We ran DFT-r2SCAN on an isolated sheet of tetragonal CuO2Sn [P4mm, tetragonal] (thickness of 3 layers) (remark: doubtful) and found that its work function φ is 5.00 eV.
We ran r²SCAN+rVV10 on a sheet of BN [P-6m2] (4 layers) and found that its calculated band gap is 4.89 eV. In experiments on BN (P-6m2), the optical gap is 5.83 eV (film, 1 layer, UV-vis absorption).
When a sheet of 1T-HfS2 [P-3m1] (3 layers) is calculated with PBE+D3(BJ), the cleavage energy Ecl is 0.41 J/m2.
When Si2GeO6 [C2] is calculated with HSE06@PBE, the calculated band gap is 6.49 eV.
We ran SevenNet-0 (machine-learned potential) on a (110)-oriented surface of L10 FeNi (3.5 Å thick film) and found that its surface energy is 1.82 J/m2.
We ran r²SCAN+rVV10 on monoclinic AlAs2GaIn2N2 [P2, monoclinic] and found that its calculated band gap is 0.00 eV.
We ran HSE06@PBE on the (0001) surface of hexagonal Na3Sb [P63/mmc] (9.5 Å film) and found that its calculated band gap is 1.11 eV. In the lab, bulk Na3Sb (α, P63/mmc) shows a band gap of 1.1 eV.
When the (010) surface of CrSb2 [Pnnm] (13.8 Å film) is calculated with DFT-PBE (remark: not the ground state), the surface energy is 0.78 J/m2.
When a (110) film of InSb (about 14 Å thick, with P for the outermost Sb) is calculated with DFT (LDA), the VBM depth below vacuum is 4.87 eV.
We ran HSE06@PBE on a (010)-oriented surface of monoclinic O2Zr [P2_1/c, monoclinic] (7.9 Å thick film) and found that its VBM depth below vacuum is 4.93 eV.
We ran DFT-PBE on a nickel substitutional on cobalt in cubic Al3Co [Pm-3m, cubic] (dopant: Ni, 11.1%) and found that its density of electronic states g(E) within roughly 0.4 eV on either side of the Fermi level is 0.400 states/eV per atom.
We ran r²SCAN+D3(BJ) on In5GaSe6 [Cm] and found that its mean spacing of neighbouring layers is 8.390 Å.